| compound | symmetry | system | observed | functional | remark | result |
|---|---|---|---|---|---|---|
| Sr3Al2P4 | C2/c, monoclinic | Ti incorporated on the Al sublattice, x_Ti = 25% | - | HSE06 hybrid DFT | doubtful | theoretical widest gap near the Fermi level 1.003 eV |
| CdAlSbSe | R3m, rhombohedral | Sn incorporated on the Sb sublattice, 1 in every 16 substituted | - | DFT (PBEsol) | - | theoretical widest gap near the Fermi level 0.215 eV; theoretical gap between filled and empty levels 0.000 eV |
| zircon ScVO4 | - | W incorporated on the vanadium sublattice, 1 in every 6 substituted | undoped ScVO4 (I41/amd): optical gap = 3.49 eV (77 K, lowest band of the luminescence excitation spectrum) | HSE06 hybrid DFT | - | theoretical widest gap near the Fermi level 4.019 eV; theoretical gap between filled and empty levels 0.000 eV |
| MgZrRhAl | F-43m, cubic | neutral Mg-on-Rh antisite defect, 32-atom simulation cell | - | DFT (PBEsol) | - | theoretical widest gap near the Fermi level 0.278 eV; theoretical gap between filled and empty levels 0.000 eV |
| Ag2HgO4 | I4_1/a, tetragonal | Cu incorporated on the Ag sublattice, 1 in every 8 substituted | - | HSE06 hybrid DFT | - | theoretical widest gap near the Fermi level 1.934 eV; theoretical gap between filled and empty levels 1.934 eV |
| SnSb2Te4 | R-3m | Pt substituting for Sn, 1 in 4 | - | HSE06 hybrid DFT | doubtful: a hybrid seldom loses a moment, so this one has probably kept a false state from its start | theoretical widest gap near the Fermi level 0.215 eV; theoretical gap between filled and empty levels 0.000 eV; net spin moment of the cell 0.001 μB; largest spin moment on one atom 0.000 μB |
| AcZn2PN4 | I-42m, tetragonal | - | - | HSEsol | - | theoretical widest gap near the Fermi level 2.639 eV; theoretical gap between filled and empty levels 2.639 eV |
| Cs2MnCl6 | Fm-3m, cubic | neutral Cl-site vacancy, 36-atom simulation cell | - | DSH | doubtful | theoretical widest gap near the Fermi level 3.206 eV |
| Li2CaPbCl6 | R3, rhombohedral | - | - | r2SCAN meta-GGA | - | theoretical widest gap near the Fermi level 4.545 eV; theoretical gap between filled and empty levels 4.545 eV |
| ordered Sn0.125Ge0.625Si0.25 | Amm2, orthorhombic | - | - | HSE06 hybrid DFT | - | theoretical widest gap near the Fermi level 0.268 eV; theoretical gap between filled and empty levels 0.268 eV |
| chalcopyrite CdGeAs2 | I-42d | Sb substituting for As, 1 in 16 | undoped CdGeAs2 (I-42d): band gap = 0.57 eV | HSE06 hybrid DFT | - | theoretical widest gap near the Fermi level 0.389 eV; theoretical gap between filled and empty levels 0.389 eV |
| ordered InP0.25As0.5Sb0.25 | P-42m, tetragonal | neutral P-site vacancy, 32-atom simulation cell | - | HSE06 hybrid DFT | - | theoretical widest gap near the Fermi level 0.498 eV; theoretical gap between filled and empty levels 0.000 eV |
| Hg3Zn4Te7 | P1, triclinic | - | - | HSE06 hybrid DFT | - | theoretical widest gap near the Fermi level 1.023 eV; theoretical gap between filled and empty levels 1.023 eV |
| hexagonal-diamond Ge | - | - | - | HSE06 hybrid DFT | - | theoretical widest gap near the Fermi level 0.563 eV; theoretical gap between filled and empty levels 0.563 eV |
| AgTlSn2Cl6 | P1, triclinic | neutral Ag-on-Sn antisite defect (6-fold site), 30-atom simulation cell | - | BLYP | - | theoretical widest gap near the Fermi level 2.512 eV; theoretical gap between filled and empty levels 0.000 eV |
| PbSnSSe | Cm, monoclinic | Al incorporated on the Sn sublattice (5-fold site), 1 in every 6 substituted | - | AK13 | - | theoretical widest gap near the Fermi level 1.291 eV; theoretical gap between filled and empty levels 0.000 eV |
| AlBAs2 | P-4m2 | - | - | r²SCAN+D3(BJ)-ATM+SOC | - | theoretical widest gap near the Fermi level 0.731 eV; theoretical gap between filled and empty levels 0.731 eV |
| AgInGa4Te8 | C2, monoclinic | As incorporated on the Te sublattice (site 1 of 4), x_As = 6.25% | - | HSE06 hybrid DFT | doubtful: the k-mesh, or the interpolation on it, may be too coarse | theoretical widest gap near the Fermi level 0.916 eV |
| SbAt3 | R-3, rhombohedral | Ge incorporated on the Sb sublattice, x_Ge = 25% | - | r²SCAN+rVV10 | - | theoretical widest gap near the Fermi level 1.639 eV; theoretical gap between filled and empty levels 0.000 eV |
| NaFeGe2O6 pyroxene | - | neutral O-site vacancy (2-fold site), 40-atom simulation cell | - | HSE06 hybrid DFT | not the ground state | theoretical widest gap near the Fermi level 2.303 eV; theoretical gap between filled and empty levels 2.303 eV; net spin moment of the cell 20 μB; largest spin moment on one atom 4.167 μB |
| zircon-type LuVO4 | - | Ta incorporated on the Lu sublattice, 1 in every 6 substituted | undoped LuVO4 (I41/amd): band gap = 3.79 eV (normal-incidence reflectance maximum) | HSE06 hybrid DFT | - | theoretical widest gap near the Fermi level 1.958 eV; theoretical gap between filled and empty levels 1.826 eV; net spin moment of the cell 2 μB; largest spin moment on one atom 0.677 μB |
| KLiMnCl6 | P312 | neutral Cl interstitial, 27-atom cell | - | DSH | doubtful | theoretical widest gap near the Fermi level 2.076 eV |
| K3B6O10Cl | R3m | neutral K vacancy, 60-atom cell | - | DD-RSH-CAM | - | theoretical widest gap near the Fermi level 7.681 eV; largest spin moment on one atom 0.576 μB |
| ordered In0.25Ga0.75P0.75As0.25 | Cm, monoclinic | - | - | r2SCAN meta-GGA | - | theoretical widest gap near the Fermi level 1.467 eV; theoretical gap between filled and empty levels 1.467 eV |
| high-pressure clinoenstatite (MgSiO3) | - | Cr incorporated on the Si sublattice, 1 in every 8 substituted | undoped MgSiO3 (enstatite, Pbca): band gap = 8.8 eV (300 K, normal-incidence specular reflectance) | r²SCAN+rVV10 | - | theoretical widest gap near the Fermi level 2.019 eV; theoretical gap between filled and empty levels 2.019 eV |
| Li7TaO6 | R3, rhombohedral | In incorporated on the Li sublattice (site 1 of 3), 1 in every 14 substituted | - | DD-RSH-CAM | doubtful | theoretical widest gap near the Fermi level 4.042 eV |
| MgCd5ZnTe7 | R3m, rhombohedral | Se incorporated on the Te sublattice (site 5 of 7), 1 in every 21 substituted | - | HSE06 hybrid DFT | - | theoretical widest gap near the Fermi level 1.612 eV; theoretical gap between filled and empty levels 1.612 eV |
| Al2O3 | Pbcn | Br substituting for O (site 1 of 2), 1 in 24 | undoped Al2O3 (phase not stated): band gap = 8.8 eV (direct) | HSE06 hybrid DFT | - | theoretical widest gap near the Fermi level 3.957 eV; theoretical gap between filled and empty levels 0.958 eV; net spin moment of the cell 1 μB; largest spin moment on one atom 0.067 μB |
| BaTa2O6 | C2/m, monoclinic | - | BaTa2O6 (orthorhombic): band gap = 4.1 eV | DD-RSH-CAM | - | theoretical widest gap near the Fermi level 7.241 eV; theoretical gap between filled and empty levels 7.241 eV |
| In3Al3B2N8 | Cmm2 | - | - | M06-2X | - | theoretical widest gap near the Fermi level 5.477 eV; theoretical gap between filled and empty levels 5.477 eV |
| In2Al5As6Sb | R3m | - | - | HSE06 hybrid DFT | doubtful | theoretical widest gap near the Fermi level 0.483 eV |
| GaAl5N5P | R3 | As substituting for N (site 2 of 3), 1 in 10 | - | DFT (PBEsol) | - | theoretical widest gap near the Fermi level 1.034 eV; theoretical gap between filled and empty levels 1.034 eV |